First-principles data

When WS3 (P6/mmm, no. 191) is calculated with DFT-PBE, the density of states within about 0.4 eV of the Fermi energy is 0.544 states/eV per atom, the shear modulus (VRH average) is 41.75 GPa, the Young's modulus E in the Hill approximation is 105.5 GPa, the C11 is 155.4 GPa, the C12 is 36.66 GPa and the C13 is 21.22 GPa.
When W2Ta2Si3Ge (Pmm2, no. 25) is calculated with PET-OMAD-S (machine-learned potential), the V/N is 15 Å^3/atom.
Experimentally, BN (hexagonal (layered), P63/mmc) has a smallest direct gap of 6.42 eV (film, 300 K, photocurrent excitation spectroscopy). When BN (P6_3/mmc, no. 194) (starting from the NiAs-type structure) is calculated with vdW-DF-C09, the computed min. direct gap is 5.099 eV.
We ran r2SCAN+D3(BJ) on NbReS2Te2 (P-6m2, no. 187) and found that its density of states within about 0.2 eV of the Fermi energy is 0.934 states/eV per atom.
When double perovskite Cs2CuBiBr6 is calculated with DFT (r2SCAN), the m_e* is 0.29 m0.
When rock-salt CaTe is calculated with hybrid DFT (HSE06), the computed min. direct gap is 3.625 eV.
We ran DFT (LDA) on W2Mo2Se5Te3 (P3m1, no. 156) (remark: doubtful: the gap is so narrow that the bands may be inverted) and found that its m_e* is 0.68 m0.
When SrPb3S2Se2 (R-3m, no. 166) is calculated with PET-OMAD-S (machine-learned potential), the V/N is 27 Å^3/atom.
When ZnSnO2 (Pm, no. 6) is calculated with DFT-PBEsol, the computed energy gap is 0.8 eV.
When C2SiN4 (Pm) is calculated with PW91 (remark: doubtful: it includes the strain energy of another functional's geometry), the formation enthalpy is 0.3 eV per atom.
Experiment gives unstrained CuGaSe2 (I-42d) a volume of 21.76 Å³/atom (293 K, diffraction). We ran DFT-PBEsol on CuGaSe2 (P4/mmm, no. 123) (-1.5% uniaxial deformation along [001]) and found that its V/N is 18 Å^3/atom.
When Mn3Ag4ZnO8 (C2/m, no. 12) is calculated with PBE+U, the formation enthalpy is -1.3 eV per atom.
We ran DFT-PBE on WVO4 (Pmn2_1, no. 31) and found that its distance from V to its farthest first-shell neighbor is 2.044 Å.
Measurements on unstrained Ag3In (Pm-3m) find a volume of 17.79 Å³/atom (diffraction). We ran DFT-PBEsol on Ag3In (P-3m1) (-2.4% biaxial strain in the (0001) plane) and found that its V/N is 18 Å^3/atom.
When AuZn2 (I4/mmm, no. 139) (+2.25% [110] uniaxial strain, lateral dimensions fixed) is calculated with DFT-PBEsol, the density of states within about 0.2 eV of the Fermi energy is 0.269 states/eV per atom, the avg. Fermi velocity v_F is 11.89 10⁵ m/s and the uniaxial normal stress (compression negative) is 3.214 GPa.
We ran DFT-PBE on half-Heusler ZrCoSb and found that its computed energy gap is 1.1 eV.
We ran MACE-MPA-0 (machine-learned potential) on CsZnAs3O6 (R3, no. 146) and found that its lowest ω_opt(Γ) (< 0 if imaginary) is 36.23 cm⁻¹.
Experimentally, CsCl (Fm-3m) has a volume of 43.24 Å³/atom (diffraction). We ran PET-OMat-S (machine-learned potential) on rock-salt CsCl (Fm-3m) and found that its V/N is 44 Å^3/atom.
When Al4PAsSb2 (Cm, no. 8) ((100)-plane biaxial strain: +2%, cell clamped out of plane) is calculated with MACE-MPA-0+D3(BJ) (machine-learned potential) (remark: without LO-TO splitting), the top zone-centre optical mode is 393 cm⁻¹.
When BaNa2S2 (P-3m1, no. 164) is calculated with PBE0, the computed min. direct gap is 4.775 eV.
We ran DFT-PBE on Li2MnCoAs2 (P-4m2, no. 115) ((001) biaxial strain, ε = +2.4%) (remark: doubtful) and found that its strain component in the direction normal to (001) is -1.597 %.
We ran DFT-PBEsol on RbNa5S6 (Amm2, no. 38) ((010) biaxial strain, ε = +1.5%) and found that its harmonic mean of the directional hole effective masses is 1.222 m0.
Experiment gives unstrained Mg2Pb (Fm-3m) a volume of 26.38 Å³/atom (293 K, diffraction). We ran PET-OMat-S (machine-learned potential) on Mg2Pb (Fm-3m) (+2% uniaxial strain along [110]) and found that its V/N is 28 Å^3/atom.
In the lab, GaAs (F-43m) shows a volume of 22.59 Å³/atom (diffraction). We ran DFT-PBE on wurtzite GaAs (P6_3mc, no. 186) and found that its V/N is 24 Å^3/atom.